With r2SCAN meta-GGA, we obtain for Ga4 Hg1 Sb4 Te1 [R3m] (+1% axial strain in the [11-20] direction) a volume of 30.2 Å³ per atom. Calculations on F6 Rb1 Tc1 [Fm-3m] (biaxially strained by +3% in the (110) plane) with DFT-LDA yield a volume of 24.0 Å³ per atom. With HSE06 hybrid DFT, we obtain for Al1 Li1 O4 Zn2 [I-42m] a volume of 11.0 Å³ per atom. With r2SCAN meta-GGA, we obtain for barium diselenide [I4/mcm] a volume of 31.7 Å³ per atom. As measured, BaSe2 (C2/c) has a volume of 33.10 Å³/atom (diffraction). Calculations on Cd1 Pd10 Zn1 [C2/m] with DFT (PBEsol) yield a volume of 14.7 Å³ per atom. Calculations on Au1 Cu1 Ge1 Se4 Zn1 [I-4] with DFT (PBEsol) yield a volume of 22.7 Å³ per atom. Calculations on Nb3 Ru1 [Immm] with DFT (PBEsol) yield a volume of 16.4 Å³ per atom. Calculations on copper nitride [Pm-3m] (+3% axial strain in the [111] direction) with r2SCAN meta-GGA yield a volume of 13.6 Å³ per atom. Experimentally, unstrained Cu3N (Pm-3m) has a volume of 13.87 Å³/atom (diffraction). With MACE-MPA-0 (machine-learned potential), we obtain for La6 Mn1 N2 Zn1 [I4/mmm] (biaxially strained by +1.2% in the (110) plane) a volume of 25.0 Å³ per atom. With HSE06 hybrid DFT, we obtain for As1 Cd1 Ge1 P1 Sn1 [P1] a volume of 24.1 Å³ per atom. Calculations on In1 N3 Sc1 Y1 [Imm2] with r2SCAN meta-GGA yield a volume of 13.0 Å³ per atom. With DFT (PBEsol), we obtain for TiNb2VN4 [Pmm2] a volume of 9.7 Å³ per atom. With r2SCAN+rVV10, we obtain for L11 PtAg [R-3m] a volume of 15.8 Å³ per atom. Calculations on Ge3 Se1 Sn1 Te3 [Pm] (biaxially strained by -1% in the (001) plane) with rVV10 yield a volume of 29.4 Å³ per atom. Calculations on La3 N4 Zr2 [P-3m1] with OFR2 yield a volume of 17.0 Å³ per atom. Calculations on In1 O1 Y3 [Pm-3m] with DFT-LDA yield a volume of 20.2 Å³ per atom.